{"compound": "B2 IrAl", "space_group": "Pm-3m", "method": "RPBE", "Drude plasma energy (mean over directions) [eV]": 4.349, "resistivity times mean free path, ρλ (mean over directions) [10⁻¹⁶ Ω m²]": 22.95}
{"compound": "A15 SbV3", "method": "DFT-PBE", "volume [Å³ per atom]": 15.0, "expt.": "volume = 14.71 Å³/atom (diffraction)"}
{"compound": "antifluorite Na2Se", "space_group": "Fm-3m, No. 225", "method": "PBEsol on HSE06 bands + spin-orbit coupling", "electron mobility at 300 K (mean over directions) [cm²/(V s)]": 103.9}
{"compound": "Zr2HfC3", "space_group": "I4/mmm", "method": "DFT (LDA)", "volume [Å³ per atom]": 12.3}
{"compound": "cubic LuRu2Sn", "space_group": "Fm-3m, No. 225", "method": "AM05", "remark": "doubtful: it includes the strain energy of another functional's geometry", "energy of formation [eV per atom]": -0.39}
{"compound": "rock salt BaS", "system": "(110) in-plane biaxial strain of -1.6%", "method": "DFT-PBEsol", "bulk modulus [GPa]": 51, "expt.": "BaS (Fm-3m): bulk modulus = 55.1 GPa (high-pressure X-ray diffraction)"}
{"compound": "O3-NaCoO2", "space_group": "R-3m", "method": "DFT-PBEsol", "volume [Å³ per atom]": 9.3}
{"compound": "tetragonal AlGaP2", "space_group": "P-4m2, No. 115", "system": "(110) in-plane biaxial strain of +2.4%", "method": "DFT (LDA)", "volume [Å³ per atom]": 20.4}